DFT results

SnSi (F-43m), (111) biaxial strain, ε = -1.5% | PET-MAD-S 1.6+D3(BJ) (machine-learned potential) (remark: without LO-TO splitting) | highest-frequency Γ mode without LO–TO splitting: 352 cm-1
Cu3Au-type PdCu3 | MS2 | mean atomic volume: 12.2 Å3/atom [expt.: volume = 12.56 Å³/atom (diffraction)]